Simulation summary

According to PET-OMAD-S (machine-learned potential), SnSiGe2 (Pm) (+1% uniaxial strain along [010]) has an energy relative to the unstrained structure of 0.657 meV atom⁻¹ and a uniaxial stress (tension positive) of 0.829 GPa.
At the DFT-HSE06 level, ordered BaMg0.5Cd1.5Ge2 (C222, no. 21) (-1% equibiaxial strain in (001)) shows an atomic volume of 24.7 Å^3/atom.
At the PET-OMat-S (machine-learned potential) level, In3Al4As7 (R3m) shows a second-order elastic constant C44 of 28.14 GPa, a Poisson's ratio (Voigt–Reuss–Hill average) of 0.268, a Vickers hardness H_V from an empirical formula of 4.760 GPa, a v_L (polycrystal) of 4.728 km s⁻¹, a transverse acoustic velocity v_T in polycrystalline form of 2.660 km s⁻¹ and an elastic Debye temperature θ_D of 297.4 K.
According to DFT-r2SCAN, white tin (Sn) (under uniaxial strain of -0.5% in the [001] direction) has a mean lateral strain ε_lat of 0.154 %.
At the optB88-vdW level, CaCo2PSi (I4mm, no. 107) shows a calculated energy gap of 0.00 eV.
According to DFT-HSE06, ordered Cd0.25Hg0.25Zn0.5Te (P-42m, no. 111) has a wavenumber of the lowest-lying optical phonon at the Brillouin zone centre (negative if imaginary) of 31.21 cm⁻¹.
According to vdW-DF2, Ga2MgSe3Te (P1, no. 1) (under uniaxial strain of +1.5% in the [010] direction) has an energy relative to the unstrained structure of 0.651 meV atom⁻¹ and a uniaxial stress (tension positive) of 0.459 GPa.
At the BLYP+D3(BJ) level, KNaCaSn (F-43m) shows a heat of formation of -0.49 eV atom⁻¹.
At the SCAN level, Br6Cu2Th (P-31m, no. 162) (remark: doubtful: it includes the strain energy of another functional's geometry) shows a heat of formation of -1.28 eV atom⁻¹.
According to DFT (LDA), In3Sn (Pmmn) (remark: doubtful) has a near-Fermi-level density of states (DOS, window half-width ≈ 0.2 eV) of 0.448 states/eV per atom.
At the PET-MAD-S 1.6 (machine-learned potential) level, K3ClBr2 (P-3m1) shows an atomic volume of 34.3 Å^3/atom.
According to PBEsol+U, NiO6SiY2 (R-3, no. 148) has a largest on-site spin moment of 1.731 μB.
At the TM level, VMoSb4 (Cm) shows a heat of formation of -0.19 eV atom⁻¹.
According to DFT-HSE06, ordered In2S2.5Te0.5 (C2/m, no. 12) (remark: doubtful: the gap is so narrow that the bands may be inverted) has a conduction-band effective mass of 0.10 mₑ.
At the EAM (force field) level, AlPd2Pt2 (C2/m, no. 12) shows an isotropic shear modulus μ (Hill approximation) of 58.05 GPa, an E_Hill of 160.5 GPa, a Poisson's ratio (Voigt–Reuss–Hill average) of 0.382, a v_L (polycrystal) of 4.647 km s⁻¹, a transverse acoustic velocity v_T in polycrystalline form of 2.029 km s⁻¹ and an elastic Debye temperature θ_D of 277.6 K.
According to TPSS, B1 NSc has a near-Fermi-level density of states (DOS, window half-width ≈ 0.2 eV) of 0.020 states/eV per atom.
According to DFT-HSE06, GaSbO4 (F-43m) has a conduction-band effective mass of 0.33 mₑ.
At the DFT-PBEsol level, wurtzite BP (P63mc) (+1.5% biaxial strain in the (10-10) plane, other dimensions held) shows an energy relative to the unstrained structure of 7.241 meV atom⁻¹ and an average in-plane stress (tensile positive) of 6.551 GPa.
At the HLE17 level, BaBeGeO4 (Cm, no. 8) shows a conduction-band effective mass of 0.57 mₑ.
According to DFT-PBEsol, CsKPt3Se4 (Fmm2) (remark: doubtful) has an ε_∞ (isotropic average) of 7.285 and an orientationally averaged refractive index in the long-wavelength limit of 2.699.
At the PET-OMat-S (machine-learned potential) level, CsScSe2 (R3m, no. 160) shows an atomic volume of 29.8 Å^3/atom.
At the r²SCAN+D3(BJ) level, S2Se4Zr3 (P-3m1, no. 164) (-1% equibiaxial strain in (0001)) shows a calculated minimum direct band gap of 0.950 eV.
According to DFT-PBEsol, Ge3Si2Sn (I-4m2, no. 119) has a wavenumber of the lowest-lying optical phonon at the Brillouin zone centre (negative if imaginary) of 57.95 cm⁻¹.
At the DFT-HSE06 level, MgCd2Hg2S5 (Imm2) shows a calculated energy gap of 1.55 eV.
At the DFT-r2SCAN level, BaF6Sn (Fm-3m, no. 225) (+0.8% equibiaxial strain in (001)) shows an energy relative to the unstrained structure of 1.089 meV atom⁻¹ and an average in-plane stress (tensile positive) of 0.891 GPa.
According to rVV10, Ti5VC6 (P-3m1) has a near-Fermi-level density of states (DOS, window half-width ≈ 0.4 eV) of 0.244 states/eV per atom.
According to PBEsol+DMFT, AuCa2Co3 (R-3m, no. 166) (+1% equibiaxial strain in (10-10)) has a maximum long-time d-shell magnetic moment in the paramagnetic phase of 0.996 μB, a largest instantaneous d-shell magnetic moment of 1.608 μB and a quasiparticle mass renormalization of 3.554.
According to PET-OMAD-S+D3(BJ) (machine-learned potential), As3Ga7P2Sb2 (R3m, no. 160) has a second-order elastic constant C44 of 31.55 GPa, a Poisson's ratio (Voigt–Reuss–Hill average) of 0.277, a Vickers hardness H_V from an empirical formula of 5.349 GPa, a v_L (polycrystal) of 4.652 km s⁻¹, a transverse acoustic velocity v_T in polycrystalline form of 2.582 km s⁻¹ and an elastic Debye temperature θ_D of 302.2 K.
At the rVV10 level, CuSnS3 (R-3) shows a near-Fermi-level density of states (DOS, window half-width ≈ 0.2 eV) of 0.760 states/eV per atom, an isotropic shear modulus μ (Hill approximation) of 13.80 GPa, an E_Hill of 37.13 GPa, a second-order elastic constant C11 of 102.1 GPa, a second-order elastic constant C12 of 49.77 GPa and a second-order elastic constant C13 of 21.40 GPa.
At the DFT-r2SCAN level, AlGaNP (P3m1, no. 156) (under 4.5 GPa) shows a relative volume variation of -3.622 %.
According to DFT-r2SCAN, Sr2AlO3H (I4mm) (at 3 GPa) has a static dielectric constant κ of 10.7.
As measured, CrCuO2 (R-3m) has an ordered moment of 2.8 μB (for Cr, give or take 0.2, the largest moment of an elliptical helix, at 5 K, by neutron diffraction, on a single crystal). At the DFT-r2SCAN level, CrCuO2 (Cmcm, no. 63) (+3% axial strain along [100] at fixed cross-section) shows a frequency of the highest optical mode at Γ in the computed cell of 721.7 cm⁻¹, a largest on-site spin moment of 2.574 μB, an energy relative to the unstrained structure of 7.762 meV atom⁻¹ and a uniaxial stress (tension positive) of 7.481 GPa.